DFT results

With r2SCAN+D4, we obtain for trigonal TeAs2 (P-3m1) a volume of 24.9 Å^3/atom.
Calculations on monoclinic Cu4SnGeTe6 (Cm) with PET-OMat-S (machine-learned potential) yield a volume of 28.5 Å^3/atom.
With SevenNet-l3i5 (machine-learned potential), we obtain for hexagonal Y8Au (P-62m) a volume of 30.9 Å^3/atom.
With LDA, we obtain for rhombohedral HgCd3TeSe3 (R3m) a volume of 28.5 Å^3/atom.
With r2SCAN+D3(BJ), we obtain for In3Ga5Se5S3 (P3m1) (-1.5% biaxial strain in the (0001) plane) a volume of 24.6 Å^3/atom.
Calculations on Ta5Rh (Cmmm) (+1% uniaxial strain along [100]) with HSE03 yield a volume of 17.2 Å^3/atom.
With HSE06, we obtain for tetragonal NbRu5NiAl5 (I-4m2) a volume of 13.4 Å^3/atom.
Calculations on beta-Nb2C (P-31m) with PBEsol yield a volume of 13.7 Å^3/atom.
With SevenNet-0 (machine-learned potential), we obtain for tetragonal InSn3 (I-42d) a volume of 28.8 Å^3/atom.
Calculations on famatinite-type In0.75Ga0.25As with r2SCAN yield a volume of 27.0 Å^3/atom.
Calculations on AgCd2GaSe4 (Cm) (-1% biaxial strain in the (010) plane) with SevenNet-0+D3(BJ) (machine-learned potential) yield a volume of 26.6 Å^3/atom.
With r2SCAN+D3(BJ), we obtain for monoclinic ordered Al0.25In0.75Br3 (C2) a volume of 30.3 Å^3/atom.
With HSE06, we obtain for hexagonal InGaO3 (P6_3/mmc) a volume of 11.5 Å^3/atom. Experimentally, it has a volume of 11.42 Å³/atom (diffraction).
With SevenNet-l3i5 (machine-learned potential), we obtain for hexagonal NiCo6Ge (P-6m2) (+1.5% biaxial strain in the (0001) plane) a volume of 11.4 Å^3/atom.
Calculations on trigonal AlBN2 (P3m1) (+1.5% biaxial strain in the (0001) plane) with PBEsol yield a volume of 8.4 Å^3/atom.
Calculations on tetragonal SrCaW2O8 (I-4) with TPSS yield a volume of 14.1 Å^3/atom.